Simulation summary

| Formula | Space group | System | experiment | Method | Remark | Result |
|---|---|---|---|---|---|---|
| wurtzite SiGe | P63mc | - | - | LDA | doubtful: it includes the strain energy of another functional's geometry | formation energy per atom 0.0 eV atom⁻¹ |
| Ni | Fm-3m | (001) surface, 5.2 Å film | - | WC | - | density of electronic states g(E) within roughly 0.2 eV on either side of the Fermi level 1.613 states/eV per atom; electron spin polarization in an energy window around EF -76.88 %; maximum spin magnetic moment on a single atom 0.763 μ_B |
| Ti2CN(11-20) surface | R-3m, rhombohedral | 4.5 Å thick layer | - | LDA | - | density of electronic states g(E) within roughly 0.2 eV on either side of the Fermi level 0.400 states/eV per atom |
| β-germanium telluride | - | - | GeTe (rhombohedral, R3m): bulk modulus 38.7 GPa (ceramic, 300 K, derived from ultrasonic sound velocities) | GGA-PBE | - | B0 50 GPa |
| α-lithium aluminum oxide(11-20) surface | R-3m, rhombohedral | 8.4 Å thick layer | - | HSE06@PBE | - | EA 2.0 eV |
| PdNiGe | P4/nmm, tetragonal | - | - | LDA | - | density of electronic states g(E) within roughly 0.4 eV on either side of the Fermi level 0.230 states/eV per atom |
| MgZnO2 | P3m1 | (11-20) surface, 8.2 Å film | - | PBE+D3 | doubtful: it includes the strain energy of another functional's geometry | surface energy 1.4 J m⁻² |
| zinc-blende niobium nitride(110) surface | - | 11.8 Å thick layer | - | r²SCAN | - | density of electronic states g(E) within roughly 0.2 eV on either side of the Fermi level 0.489 states/eV per atom |
| PtAg3Cu4 | Cm, monoclinic | - | - | EAM (force field) | - | cell volume per atom 14 Å³ per atom |
| In2Ga3Sb5 | Imm2 | (100) surface, 4.4 Å film | - | MACE-MPA-0 (machine-learned potential) | - | surface energy 0.3 J m⁻² |
| LaPrZn6Si4 | P6/mmm, hexagonal | - | - | PW91 | doubtful: it includes the strain energy of another functional's geometry | LaZn3Si2–PrZn3Si2 mixing energy (P6/mmm endmembers as reference) -134.6 meV atom⁻¹ |
| Pb3SSeTe(11-20) surface | P3m1, trigonal | 8.9 Å thick layer | - | PET-OMAD-S (machine-learned potential) | - | surface energy 0.3 J m⁻² |
| ordered CaSi0.25Ge1.75 | R3m, rhombohedral | - | - | r²SCAN | - | density of electronic states g(E) within roughly 0.4 eV on either side of the Fermi level 0.201 states/eV per atom; CaSi2–CaGe2 mixing energy (R-3m endmembers as reference) 3.291 meV atom⁻¹ |
| FeNiB2(010) surface | P21/m, monoclinic | 7.5 Å thick layer | - | GGA-PBEsol | doubtful | EA 5.3 eV |
| iron aluminate spinel | - | Au_Fe, 1 out of 4 | - | r²SCAN | - | total spin magnetic moment of the cell 3.976 μ_B; maximum spin magnetic moment on a single atom 3.491 μ_B |
| Zn4Se2STe | Pm | neutral Te-on-Se antisite (site 1 of 2), 32-atom cell, from the pure elements | - | GGA-PBEsol | - | E_f 0.6 eV |